DFT results

GAM gives CdZn₂Te₃ (100) (#36) (thickness t = 6.6 Å) (remark: doubtful: it includes the strain energy of another functional's geometry) a surface energy of 0.2 J/m².
PBEsol gives a Zn_Sn center (site 1 of 2) in TiPt₁₂Sn₃ (#123) (1/6 substitution) a substitution energy of -0.1 eV.
PBEsol gives orthorhombic nickel germanide a volume of 13 Å³ per atom. Experiment gives it a volume of 13.40 Å³/atom (diffraction).
PBEsol gives Hf₂TlC MAX phase (101̄0) (thickness t = 11.5 Å) a work function of 3.6 eV.
vdW-DF gives LaScRhSi₂ (100) (#119) (thickness t = 8.3 Å) a work function of 2.8 eV.
HSE06 gives SrHgSn (#36) a density of states within about 0.4 eV of the Fermi level of 0.113 states/eV per atom.
HSEsol predicts that the (001) surface of CaAuAl2 (Cmcm) (3.5 Å film) has a computed band gap of 0.0 eV.
r²SCAN+D4 gives the (10-10) surface of Sr2CaO3 (P-3m1) (6.1 Å film) an ionization potential of 3.4 eV.